Formula & Space group & System & Theory & Remark & Result & observed \\
\hline
Si₃CO₈ & C2 & - & vdW-DF2 & - & theoretical band gap 5.5 eV & - \\
sphalerite-type cadmium selenide & - & - & SCAN+rVV10 & - & mean atomic volume 28 Å3/atom & CdSe (P63mc): volume 28.05 Å³/atom (diffraction) \\
RbLi3S2 & C2/m & - & AM05 & - & electron effective mass m* 0.34 m0 & - \\
In₆GaAs₆Sb & R3m & +1.2% biaxial strain in the (0001) plane & BEEF-vdW & - & strain energy 2.440 meV per atom; ⟨σ_∥⟩ (tension positive) 1.069 GPa & - \\
SnO & Pmn21 & +6.75% shear strain between [100] and [001] & r2SCAN+D3(BJ) & - & theoretical band gap 1.7 eV & unstrained SnO (P4/nmm): band gap 0.7 eV \\
ordered Lu₂In₀.₅Ga₀.₅N & P6̄m2 & - & MS0 & - & density of states within about 0.2 eV of the Fermi energy 0.443 states/eV per atom & - \\
Al4B3Sb3As4 & R3m & - & PET-MAD-S 1.6 (machine-learned potential) & - & C44 42.17 GPa; ν_H 0.237; calculated Vickers hardness (empirical relation) 7.150 GPa; longitudinal sound speed in the polycrystalline material 5.517 km/s; S-wave velocity of the polycrystalline material 3.237 km/s; Debye temperature from elastic wave velocities 386.4 K & - \\
K2NbVS4 & P-6m2 & - & SevenNet-l3i5 (machine-learned potential) & - & softest optical mode frequency at q = 0 (negative if unstable) 43.32 cm^-1 & - \\
V₂ZnO & Cmcm & - & N12 & - & density of states within about 0.2 eV of the Fermi energy 0.617 states/eV per atom & - \\
Al₂OTe₂ & Imm2 & - & DFT (PBEsol) & - & K_0 16 GPa & - \\
CrWN2 & R3m & spins up-up-down & DFT (r2SCAN) & - & theoretical band gap 0.0 eV & - \\
SrCu3Al2 & P6/mmm & - & DFT (PBEsol) & - & softest optical mode frequency at q = 0 (negative if unstable) 38.29 cm^-1 & - \\
V₂MoSe₆ & P1 & P1 order & DFT (r2SCAN) & doubtful: it includes the strain energy of another functional's geometry & heat of formation -0.7 eV per atom & - \\
BaIr₂BAs & I4mm & +3.6% shear strain between [110] and [001] & hybrid DFT (HSE06) & - & theoretical band gap 0.0 eV & - \\
Pt₅Al & Cmmm & - & r2SCAN+SOC & doubtful: the average over energy may be far from the value at the Fermi level itself, and can even change the other way & density of states within about 0.2 eV of the Fermi energy 0.765 states/eV per atom & - \\
CdPb₃SSe₃ & Amm2 & Pm order & DFT (PBEsol) & - & reflectivity at 589 nm 52.11 %; optical constant n at 589 nm 5.075; 589 nm extinction coefficient 2.342; optical constant n at 193 nm 1.130; 193 nm extinction coefficient 1.600 & - \\
D022 niobium trialuminide & - & - & DFT (LDA) & doubtful: it includes the strain energy of another functional's geometry & heat of formation -0.4 eV per atom & - \\
TaNi2B4 & Immm & - & DFT (PBEsol) & - & mean atomic volume 8 Å3/atom & - \\
V₅Ir & Cmmm & at 8 GPa & vdW-DF-C09 & - & theoretical band gap 0.0 eV & - \\
Cs₂Lu₂Bi₂S & I4/mmm & +2.4% uniaxial strain along [100], other dimensions held & hybrid DFT (HSE06) & - & density of states within about 0.2 eV of the Fermi energy 0.190 states/eV per atom & - \\
ordered ZnSn₀.₅Si₀.₅O₃ & R3 & on the lattice of Zn2SnGeO6 & HSE06@PBE & - & theoretical min. direct gap 3.432 eV & - \\
VTaO₄ & P2/c & - & DFT (r2SCAN) & without LO-TO splitting & top zone-centre optical mode 815 cm^-1 & - \\
Pt₃CuAl₄ & Pmmm & - & MS1 & - & reflectivity at 589 nm 63.62 %; optical constant n at 589 nm 2.423; 589 nm extinction coefficient 3.864; optical constant n at 193 nm 1.920; 193 nm extinction coefficient 1.824 & - \\
Au₂SnBi & R3̄m & - & rMS-RPBEl & doubtful: it includes the strain energy of another functional's geometry & heat of formation -0.1 eV per atom & - \\
ZrTiTe4 & P2/m & +2% uniaxial strain along [001] & HSE06+D3(BJ) & - & density of states within about 0.2 eV of the Fermi energy 0.187 states/eV per atom & - \\
Tl₂MnSnTe₄ & I4̄2m & +2% biaxial strain in the (001) plane & hybrid DFT (HSE06) & - & highest spin magnetic moment among all atomic sites 4.482 μB & - \\
BaNiTe₂O₈ & R3̄ & - & DFT (PBEsol) & - & heat of formation -1.2 eV per atom & - \\
Co₇Ir & P6̄m2 & - & vdW-DF-cx & - & total magnetic moment per atom 1.4 μB/atom & - \\
MoZrTiSe6 & Cm & - & rev-vdW-DF2 & - & density of states within about 0.2 eV of the Fermi energy 0.583 states/eV per atom & - \\
Ta₂PtSiGe & I4/m & - & r2SCAN+SOC & - & heat of formation -0.4 eV per atom & - \\
W₂Co₃Cu & R3̄m & on the lattice of Nb2Co3Cu & PET-OMat-S (machine-learned potential) & - & K_0 203 GPa & - \\
LuTeF & Cmcm & - & PET-MAD-S 1.6+D3(BJ) (machine-learned potential) & - & Hill shear modulus 47.35 GPa; E_VRH 111.9 GPa; ν_H 0.181 & - \\